DFT results

Experimentally, ThC2 (C2/c) has a volume of 14.69 Å³/atom (diffraction). Within BLYP, monoclinic thorium dicarbide is found to have a mean atomic volume of 16.5 Å³ per atom.
Experiment gives BaS (Fm-3m) a volume of 32.58 Å³/atom (diffraction). Within revPBE, B1 barium sulphide is found to have a mean atomic volume of 34.2 Å³ per atom.